Computed values

Formula  Space group  Case  Theory  Remark  Result  experiment
ScAu8Ga2  C2/m  (001) surface, 13.0 Å film  PBEsol  -  surface energy 0.95 J/m2  -
Ca2Zn2AsPH2  Cm  -  HSE06  -  calculated band gap 1.66 eV  -
ZrRhAl2  P4/mmm  Sn_Al center, 1-in-16 replacement  HISS  -  density of states within about 0.4 eV of the Fermi level 0.412 states/eV per atom  -
MnPt5Ni6  Cmmm  -  PBEsol+DMFT  -  calculated band gap 0.00 eV  -
Sc5S2 (110)  C2/c  11.0 Å thick film  r2SCAN+D3(BJ)  doubtful: it includes the strain energy of another functional's geometry  surface energy 1.60 J/m2  -
Zr6PdIn  Pm-3  Pb_In center, 1-in-4 replacement  LDA  -  density of states within about 0.4 eV of the Fermi level 1.065 states/eV per atom  -
MnBiO4  I41/amd  -  PBEsol+DMFT  -  calculated band gap 0.44 eV  -
AgHg2AlS4 (100)  I-42m  11.5 Å thick film  HISS  doubtful: it includes the strain energy of another functional's geometry  surface energy 0.40 J/m2  -
Sr2Ni2Sn2N  C2/m  -  SevenNet-l3i5 (machine-learned potential)  -  formation energy -0.51 eV/atom  -
La4Sn2O (100)  I4/mmm  9.6 Å thick film  HSE12s  -  density of states within about 0.2 eV of the Fermi level 0.981 states/eV per atom  -
Y3Cu2Zn4  -  thin film exposing the (001) face, thickness ≈ 8 Å, indices referred to the ordered cell, Lu substituted for the outermost Y  HSE12s  -  density of states within about 0.2 eV of the Fermi level 0.793 states/eV per atom  -
Nb2TiVS2O6  Amm2  -  AM05  -  density of states within about 0.4 eV of the Fermi level 0.419 states/eV per atom; spin polarisation near the Fermi level 73.17 %; largest spin moment on one atom 1.729 μB  -
Nb4CoRh3  Fmm2  -  r2SCAN+rVV10  -  calculated band gap 0.00 eV  -
D019 Ti3Sn  P63/mmc  -  AM05  -  density of states within about 0.4 eV of the Fermi level 1.204 states/eV per atom  -
Pd6ZnSi  I4/mmm  -  r2SCAN+rVV10  -  density of states within about 0.2 eV of the Fermi level 0.427 states/eV per atom  -
MnAuZn2 (100)  I-4m2  6.0 Å thick film  HSE06  -  density of states within about 0.2 eV of the Fermi level 0.305 states/eV per atom; largest spin moment on one atom 4.591 μB  -
Ta5MoN6  P31m  neutral V_Ta center (6-fold site), supercell size: 36 atoms, reference: pure elements  BEEF-vdW  doubtful: it includes the strain energy of another functional's geometry  formation energy 1.36 eV  -
W2MoTe6  P3m1  -  r2SCAN+rVV10  -  calculated widest gap near the Fermi level 0.958 eV; calculated gap between filled and empty levels 0.958 eV  -
Be6NiZn (11-20)  R-3m  9.2 Å thick film  r2SCAN+rVV10  -  surface energy 1.99 J/m2  -
HfTiN  P3m1  neutral V_Hf center, 27-atom simulation cell  r2SCAN  -  mean outward shift of the defect site's first shell of neighbours 0.100 Å; largest shift of a host atom 0.100 Å  -
Ag2Sn2Si3GeTe8  C2/m  -  PBEsol  -  formation energy -0.03 eV/atom  -
MgZn6O7  Cm  Al_Zn center (site 3 of 6), 1-in-18 replacement  optPBE-vdW  -  calculated widest gap near the Fermi level 1.174 eV; calculated gap between filled and empty levels 0.000 eV  -
In5GaTe4Se2  P3m1  neutral Te vacancy (site 4 of 4), 36-atom cell  r2SCAN+SOC  -  density of states within about 0.4 eV of the Fermi level 0.338 states/eV per atom  -
Ba2Cu2Cd2S5 (100)  C2/m  6.6 Å thick film  optB88-vdW  doubtful: it includes the strain energy of another functional's geometry  surface energy 0.67 J/m2  -
Ca2TaPt3Si4  P-4m2  neutral V_Ta center, 40-atom simulation cell  HSE06  -  density of states within about 0.4 eV of the Fermi level 0.338 states/eV per atom  -
MgV2O2F8  C2/m  -  r2SCAN+D3(BJ)  -  lattice constant a 8.466 Å; lattice constant b 6.399 Å; lattice constant c 7.506 Å; density 2.845 g/cm³; mean distance to the nearest neighbour 1.752 Å; β of the conventional cell 117.1 °  -
Sr3Ca15Bi2Te16  P1  pair in the far arrangement  optB86b-vdW  doubtful: the moment doesn't fit the electron count, so bands are partly filled on this k-mesh  net spin moment of the cell 1.252 μB; largest spin moment on one atom 0.198 μB  -
LaScNi4  F-43m  Ta_Sc center, 1-in-4 replacement  r2SCAN  -  lattice constant a 7.073 Å; mean distance from the doped site to its 16 nearest neighbours 2.931 Å; change in volume per atom -0.716 %  -
EuAuAs (11-20)  P63/mmc  8.8 Å thick film  HISS  doubtful  calculated band gap 0.40 eV  bulk EuAuAs (P63/mmc): band gap 0 eV (metallic, no gap)
NbNi2  I4/mmm  -  PBEsol  without LO-TO splitting  highest zone-center phonon frequency 243 cm-1  -
Mg3ZrAu2  Pmc21  (110) surface, 4.0 Å film  PBEsol  doubtful  density of states within about 0.2 eV of the Fermi level 0.835 states/eV per atom  -
TiMoSi  P-62m  (10-10) surface, 11.9 Å film  HSE06  -  calculated band gap 0.00 eV  -